Benchmark for face-centered cubic Pr

Volume
- calculated, r2SCAN meta-GGA: 36.6 Å³/atom
- calculated, r²SCAN+rVV10: 35.78 Å³/atom
- measured: 34.37 Å³/atom (diffraction)

Density
- calculated, r²SCAN+rVV10: 6.54 g/cm³
- calculated, r2SCAN meta-GGA: 6.38 g/cm³
- measured: 6.805 g/cm³ (β, fcc, calculated from cell dimensions)